1. B4N3P in R-3m: r2SCAN+D3(BJ) a 5.148 Å, length of lattice vector c 23.19 Å, D_calc 2.176 g/cm^3, average distance from each atom to its closest neighbor 1.509 Å, average spacing between adjacent layers 3.865 Å
2. ZrTiC2 in Pmmn: GGA-PBEsol a 3.174 Å, b lattice parameter 4.513 Å, length of lattice vector c 6.340 Å, D_calc 5.966 g/cm^3, average distance from each atom to its closest neighbor 2.201 Å, shortest nearest-neighbor distance 2.170 Å
3. MgCdSnSiO6 in R3, Au substituting for Mg, 1 in 4: GGA-PBEsol a 5.161 Å, length of lattice vector c 14.27 Å, mean distance between the dopant and its 6 nearest neighbours 2.310 Å, relative change in mean atomic volume 3.232 %
4. tetragonal ordered BaZr0.5Ti0.5O3 in P4/mmm: GGA-PBEsol a 5.750 Å, length of lattice vector c 4.102 Å, D_calc 6.240 g/cm^3, average distance from each atom to its closest neighbor 2.174 Å, average distance from Ba to its 12 nearest neighbors 2.884 Å
5. TaW in Cmmm: r²SCAN a 3.231 Å, b lattice parameter 4.619 Å, length of lattice vector c 4.515 Å
6. orthorhombic MoO9Re2 in Cmmm: GGA-PBEsol a 7.345 Å, b lattice parameter 12.78 Å, length of lattice vector c 3.770 Å
7. BaTiGe in P4/nmm, under -1.6% of biaxial strain in the (001) plane: GGA-PBE a 4.244 Å, length of lattice vector c 10.53 Å
8. Si7Ge6Sn in Cm, P substituting for Si (site 6 of 7), 1 in 21: GGA-PBE a 6.965 Å, b lattice parameter 4.017 Å, length of lattice vector c 22.97 Å, mean distance between the dopant and its 4 nearest neighbours 2.457 Å, relative change in mean atomic volume 0.136 %
9. hexagonal O2Si in P6_222: GGA-PBEsol a 5.107 Å, length of lattice vector c 5.588 Å, D_calc 2.372 g/cm^3, average distance from each atom to its closest neighbor 1.625 Å, average distance from Si to its 4 nearest neighbors 1.625 Å [experimental value: a = 5.01, c = 5.446 Å (β-quartz), density 2.53 g/cm³ (β-quartz, high-temperature form)]
10. BaMg14Ga in Amm2, Ag substituting for Mg (site 1 of 7), 1 in 28: DFT-LDA a 10.09 Å, b lattice parameter 6.198 Å, length of lattice vector c 11.80 Å, mean distance between the dopant and its 12 nearest neighbours 3.121 Å, relative change in mean atomic volume -0.754 %
11. beta-NOTa: DFT-LDA a 4.929 Å, b lattice parameter 5.003 Å, length of lattice vector c 5.151 Å, D_calc 11.20 g/cm^3, average distance from each atom to its closest neighbor 2.014 Å, β angle of the conventional unit cell 99.89 degrees [experimental value: a = 4.967, b = 5.035, c = 5.183 Å (baddeleyite (monoclinic), 300 K, powder XRD, on the paper's own axes)]
12. cubic Co7Fe9 in Pm-3m, Mn on the Fe site (next to 8 Fe), dopant: Mn, 5.56%: GGA-PBEsol a 5.626 Å, mean distance between the dopant and its 8 nearest neighbours 2.440 Å, relative change in mean atomic volume -0.044 %
13. cubic MnNi6Pt in Fm-3m, Fe on the Mn site, substitution level 1/4: GGA-PBEsol a 7.121 Å, mean distance between the dopant and its 12 nearest neighbours 2.497 Å, relative change in mean atomic volume -0.199 %
14. monoclinic ordered Zr0.75Ti0.25PtSi in Pm, Ni on the Pt site (site 4 of 4), substitution level 1/8: r²SCAN a 6.549 Å, b lattice parameter 3.870 Å, length of lattice vector c 7.473 Å, mean distance between the dopant and its 12 nearest neighbours 2.767 Å, relative change in mean atomic volume -1.170 %
15. monoclinic MoNi4Re in C2/m: GGA-PBE a 8.476 Å, b lattice parameter 2.604 Å, length of lattice vector c 7.370 Å, D_calc 11.72 g/cm^3, average distance from each atom to its closest neighbor 2.537 Å, β angle of the conventional unit cell 115.8 degrees
16. hexagonal NiRu3 in P-6m2, (0001) biaxial strain, ε_∥ = +1%: GGA-PBE a 2.724 Å, length of lattice vector c 8.334 Å